Simulation summary

Task: estimate the MACE-MPA-0 (machine-learned potential) result for Zr2Ni7 [C2/m].
Answer: formation energy -0.43 eV/atom
Experimentally, it has a formation enthalpy of -365.4 kJ/mol, or -0.4208 eV/atom (298 K, direct synthesis calorimetry).

Q: What does PBEsol give for a neutral europium interstitial in Eu1 Ga1 Ge1 [P6₃/mmc, #194] (supercell of 36 atoms)?
A: The largest shift of a host atom is 0.697 Å.

Q: What does PBEsol give for phosphorus at the nitrogen position (site 1 of 3) in C2 Cr2 Hf3 N3 [R3m, #160] (substituted fraction x = 1/12)?
A: The lattice constant a is 3.174 Å, the lattice constant c is 36.91 Å, the mean distance from the doped site to its 6 nearest neighbours is 2.410 Å and the change in volume per atom is 2.726 %.

Q: What does PBEsol give for the Nb1 O4 V1(010) surface [Pbcn, #60] (11.5 Å slab) (remark: doubtful: this method may have relaxed the cell to another structure than the given one)?
A: The work function is 4.52 eV.

Q: What does HSE06 give for a neutral missing platinum atom (next to 6 Cu and 6 Pt) in Cu2 Pt3 [P4/m, #83] (Pt-rich case, periodic cell with 30 atoms) (remark: doubtful: it includes the strain energy of another functional's geometry)?
A: The formation energy is 1.40 eV.

Task: estimate the r2SCAN result for Ge1 Mn3 Nb2 [P6₃/mmc, #194].
Answer: density of states within about 0.4 eV of the Fermi level 0.840 states/eV per atom, spin polarisation near the Fermi level 4.23 % and largest spin moment on one atom 2.024 μB

Q: What does PBEsol+DMFT give for cadmium at the vanadium position in 1T-VSe₂ (substituted fraction x = 1/9)?
A: The largest lasting moment of a d shell in the paramagnet is 0.866 μB and the largest instantaneous moment of a d shell is 2.058 μB.

Task: estimate the PBEsol result for NaAcPb2SeS3 [Imm2].
Answer: formation energy -1.15 eV/atom

Task: estimate the rev-vdW-DF2 result for the Ba2 Bi2 S1 Y2(100) surface [I4/mmm, #139] (5.2 Å slab) (remark: doubtful: it includes the strain energy of another functional's geometry).
Answer: surface energy 0.65 J/m2

Task: estimate the r2SCAN result for Pd4 Y1 Zn8 [C2/m, #12].
Answer: density of states within about 0.4 eV of the Fermi level 0.420 states/eV per atom

Task: estimate the HSE06 result for Y3NpSb4 [Pm-3m].
Answer: net magnetic moment 0.48 μB/atom

Task: estimate the PET-OMat-S (machine-learned potential) result for the (10-10) surface of Ti2Mn3Si [P63/mmc] (12.2 Å film).
Answer: surface energy 2.55 J/m2